DFT results

Formula & Space group & Case & Functional & Remark & Result & lab value \\
\hline
rock salt PbSe & Fm$\bar{3}$m & - & SCAN & - & bulk modulus B$_{0}$ 53 GPa & bulk modulus 47.9 GPa (rock salt, 298 K, high-pressure neutron powder diffraction) \\
Bi$_{2}$Cl$_{3}$Cs$_{3}$I$_{6}$ & P$\bar{3}$m1 & - & AM05 & - & mean atomic volume 44.1 A^3/atom & - \\
monoclinic CuF$_{2}$ & - & - & MS2 & in its own antiferromagnetic order & total magnetic moment per atom 0.00 Bohr magnetons per atom & - \\
PtAs2 & Pa-3 & - & PET-OMAD, Reuss's bound at 300 K, on a structure that the potential relaxed and DFT didn't & - & bulk modulus B$_{0}$ 134 GPa & bulk modulus 224 GPa (cubic pyrite, powder, synchrotron X-ray diffraction in diamond anvil cell) \\
α-Zn3P2 & P42/nmc & - & PBEsol & - & mean atomic volume 17.9 A^3/atom & volume 18.59 Å³/atom (diffraction) \\
Magnéli phase O$_{29}$W$_{10}$ & - & - & HSE06 & - & a-axis length 12.023 Å; b lattice parameter 3.763 Å; unit-cell edge length c 23.656 Å; angle β between lattice vectors a and c 94.21 ° & a = 12.08, b = 3.782, c = 23.62 Å (polycrystal, powder X-ray diffraction, on the paper's own axes) \\
Ba$_{2}$GdInTe$_{5}$ & Cmc2$_{1}$ & - & rev-vdW-DF2 & - & ΔE$_{f}$ -1.34 eV/atom & - \\
cubic spinel Ga$_{2}$O$_{4}$Zn & - & geometry optimized with r2SCAN & G0W0 and the Bethe-Salpeter equation, for the lowest exciton, which may be dark or indirect & estimated for the indirect exciton, with the direct one at 5.00 eV & calculated optical band gap energy 4.75 eV & - \\
KTiO(AsO4) & Pna21 & - & HSEsol & - & calculated direct gap E$_{g}$^dir 4.98 eV & optical gap 3.15 eV (along c, polarized transmission) \\
CdMoTeO$_6$ & P-42$_1$m, no. 113 & - & AM05 & - & a-axis length 5.281 Å; unit-cell edge length c 9.249 Å & a = 5.286, c = 9.066 Å (293 K, diffraction) \\
inverse spinel Fe$_{2}$NiO$_{4}$ & Imma & - & r2SCAN & - & μ$_{spin}$(Ni) 1.55 μB; μ$_{spin}$(Fe) 3.82 μB & Fe2NiO4 (inverse spinel, Fd-3m): ordered moment 2.22 μB (for Ni, octahedral B site, neutron diffraction), ordered moment 4.73 μB (for Fe, octahedral B site, neutron diffraction) \\
double perovskite NbO$_{6}$Sr$_{2}$Yb & - & - & PBE0 & - & calculated VBM–CBM gap 5.70 eV & - \\
alunite (Al$_{3}$H$_{6}$KO$_{14}$S$_{2}$) & - & - & r2SCAN+D3 & - & polycrystalline shear modulus G 56.7 GPa; polycrystalline elastic modulus E 134 GPa; polycrystalline Poisson's ratio ν 0.183; elastic stiffness c11 202 GPa; elastic stiffness c12 52.9 GPa; elastic stiffness c13 30.0 GPa & - \\
BiO$_{12}$Pb$_{3}$V$_{3}$ & Cc & - & PBE0 & - & mean atomic volume 16.9 A^3/atom & - \\
3R-CuLaO$_{2}$ & - & - & PBEsol & the highest polar mode's & TO phonon frequency at Γ 620 cm-1 & - \\
cubic perovskite O$_{3}$SrTi & - & - & HSE06 & of the electrons alone, at long wavelengths & index of refraction 2.25; birefringence δ 0.000 & refractive index 2.38 (cubic perovskite, at 633 nm, 298 K); O3SrTi (phase not stated): size of the birefringence 0.0024 (single crystal, fully 18O-substituted, approximate low-temperature maximum, under 1.40 kV/cm along [110], rotating analyzer) \\